Simulation summary

WTiCN (P2/m)
functional: r2SCAN meta-GGA
D(E) averaged from about 0.2 eV below to about 0.2 eV above EF: 0.503 states/eV per atom

C1 N2 Nb1 Ta2 (Pm)
functional: DFT-LDA
D(E) averaged from about 0.2 eV below to about 0.2 eV above EF: 0.226 states/eV per atom

C3 Ta2 Zr1 (P-3m1), +1.6% strain applied along the [0001] axis
functional: DFT (PBEsol)
D(E) averaged from about 0.2 eV below to about 0.2 eV above EF: 0.292 states/eV per atom
ΔE vs. the undeformed cell: 4.057 meV per atom
uniaxial stress σ (positive in tension): 7.109 GPa

Pt5RuGe2Si (Pm), -2% biaxial strain in the (100) plane
functional: DFT (PBE)
D(E) averaged from about 0.2 eV below to about 0.2 eV above EF: 0.569 states/eV per atom
ΔE vs. the undeformed cell: 6.507 meV per atom
average of the two in-plane principal stresses (tension taken as positive): -3.272 GPa

TaWC (P3m1)
functional: DFT (PBEsol)
D(E) averaged from about 0.2 eV below to about 0.2 eV above EF: 0.326 states/eV per atom
average Fermi velocity: 6.760 10⁵ m/s

Au3 Se2 (P4mm)
functional: SCAN
D(E) averaged from about 0.2 eV below to about 0.2 eV above EF: 0.481 states/eV per atom

Nb1 Ta5 (P2/m), biaxial ε∥ = +1.5%, (001) plane
functional: DFT (PBEsol)
D(E) averaged from about 0.2 eV below to about 0.2 eV above EF: 1.333 states/eV per atom
ΔE vs. the undeformed cell: 6.535 meV per atom
average of the two in-plane principal stresses (tension taken as positive): 3.712 GPa

P1 S3 Ti1 (R-3)
functional: DFT-LDA
D(E) averaged from about 0.2 eV below to about 0.2 eV above EF: 0.597 states/eV per atom
maximum atom-resolved spin moment: 0.005 μ_B

Mo1 N2 Nb1 (P-3m1), -2% strain applied along the [0001] axis
functional: DFT (PBE)
D(E) averaged from about 0.2 eV below to about 0.2 eV above EF: 0.381 states/eV per atom

IrCo2 (I4/mcm)
functional: r2SCAN meta-GGA
D(E) averaged from about 0.2 eV below to about 0.2 eV above EF: 0.928 states/eV per atom
electron spin polarization in an energy window around EF: -35.60 %
maximum atom-resolved spin moment: 2.068 μ_B

S4 V1 Zr1, 2D sheet
functional: DFT-LDA
D(E) averaged from about 0.2 eV below to about 0.2 eV above EF: 0.628 states/eV per atom
electron spin polarization in an energy window around EF: 37.10 %
maximum atom-resolved spin moment: 0.527 μ_B

Heusler Co2FeGe
functional: DFT-LDA
remark: doubtful
D(E) averaged from about 0.2 eV below to about 0.2 eV above EF: 1.150 states/eV per atom
electron spin polarization in an energy window around EF: -62.18 %

NbRu2 (Fd-3m)
functional: AM05
D(E) averaged from about 0.2 eV below to about 0.2 eV above EF: 1.233 states/eV per atom

Ge1 Mo1 Si1 (I4mm), biaxial ε∥ = +1.5%, (001) plane
functional: DFT (PBEsol)
remark: doubtful
D(E) averaged from about 0.2 eV below to about 0.2 eV above EF: 0.114 states/eV per atom

Nb1 S5 Se1 W2, 2D sheet, -3% uniaxial strain along the shortest lattice vector
functional: DFT (PBE)
D(E) averaged from about 0.2 eV below to about 0.2 eV above EF: 0.427 states/eV per atom
ΔE vs. the undeformed cell: 11.92 meV per atom
uniaxial membrane stress (negative in compression): -3.990 N/m

Nb1 Si2 V1 (Pmmm)
functional: DFT (PBEsol)
D(E) averaged from about 0.2 eV below to about 0.2 eV above EF: 0.636 states/eV per atom

FeB-type TiB
functional: PBE+rVV10L
D(E) averaged from about 0.2 eV below to about 0.2 eV above EF: 0.489 states/eV per atom

face-centered cubic Pt
functional: PW91
D(E) averaged from about 0.2 eV below to about 0.2 eV above EF: 1.899 states/eV per atom
average Fermi velocity: 3.988 10⁵ m/s

B1 InN
functional: RPBE
D(E) averaged from about 0.2 eV below to about 0.2 eV above EF: 0.020 states/eV per atom
G_VRH: 87.72 GPa
E_VRH: 219.5 GPa
single-crystal elastic constant C11: 228.6 GPa
single-crystal elastic constant C12: 106.2 GPa
single-crystal elastic constant C44: 111.7 GPa

ordered NiGe0.25Si0.75 (R3), biaxially strained by -1.5% in the (11-20) plane, cell otherwise fixed
functional: DFT (PBE)
D(E) averaged from about 0.2 eV below to about 0.2 eV above EF: 0.323 states/eV per atom

C54 TiSi2, under 7.5 GPa pressure
functional: r2SCAN meta-GGA
D(E) averaged from about 0.2 eV below to about 0.2 eV above EF: 0.329 states/eV per atom

Cu1 N4 Sc2 Si1 (P-6m2)
functional: PW91
D(E) averaged from about 0.2 eV below to about 0.2 eV above EF: 0.491 states/eV per atom

Pb1 Si1 Sn2 (P-4m2)
functional: LAK
D(E) averaged from about 0.2 eV below to about 0.2 eV above EF: 0.083 states/eV per atom

Ge5Si2C3 (Cm), at 8 GPa
functional: LAK
D(E) averaged from about 0.2 eV below to about 0.2 eV above EF: 0.208 states/eV per atom

Co1 F1 (Fm-3m), under 10 GPa pressure
functional: vdW-DF-cx
D(E) averaged from about 0.2 eV below to about 0.2 eV above EF: 0.867 states/eV per atom
average Fermi velocity: 1.770 10⁵ m/s
electron spin polarization in an energy window around EF: -92.92 %
maximum atom-resolved spin moment: 2.074 μ_B

L10 CuNi (P4/mmm), +3% strain applied along the [100] axis
functional: DFT (PBEsol)
remark: doubtful
D(E) averaged from about 0.2 eV below to about 0.2 eV above EF: 1.194 states/eV per atom

Hf1 Mo2 N4 W1 (P3m1), under 7.5 GPa pressure
functional: r2SCAN meta-GGA
D(E) averaged from about 0.2 eV below to about 0.2 eV above EF: 0.336 states/eV per atom

fcc Ir
functional: DFT (PBE)
D(E) averaged from about 0.2 eV below to about 0.2 eV above EF: 0.890 states/eV per atom
average Fermi velocity: 8.089 10⁵ m/s
G_VRH: 212.8 GPa
E_VRH: 530.5 GPa
single-crystal elastic constant C11: 560.1 GPa
single-crystal elastic constant C12: 242.6 GPa
measured: shear modulus = 214 GPa, Young's modulus = 517 GPa (polycrystal, annealed), C11 = 599.47 GPa (single crystal, 298 K), C12 = 242 GPa (single crystal, 300 K)

Ge3Sn (P21/m), +1.6% biaxial strain in the (001) plane
functional: DFT (PBEsol)
D(E) averaged from about 0.2 eV below to about 0.2 eV above EF: 0.143 states/eV per atom
ΔE vs. the undeformed cell: 4.382 meV per atom
average of the two in-plane principal stresses (tension taken as positive): 1.770 GPa

Cd2 O1 S1 (P4/mmm)
functional: WC
remark: doubtful
D(E) averaged from about 0.2 eV below to about 0.2 eV above EF: 0.014 states/eV per atom

MgGd2Ge2 (P4/mbm)
functional: LDA (VWN)
D(E) averaged from about 0.2 eV below to about 0.2 eV above EF: 0.359 states/eV per atom
electron spin polarization in an energy window around EF: -8.44 %
maximum atom-resolved spin moment: 6.961 μ_B

Li1 Mn1 (Pm-3m), in the MnV lattice
functional: r2SCAN meta-GGA
D(E) averaged from about 0.2 eV below to about 0.2 eV above EF: 0.722 states/eV per atom
average Fermi velocity: 3.127 10⁵ m/s
electron spin polarization in an energy window around EF: -71.89 %
maximum atom-resolved spin moment: 3.687 μ_B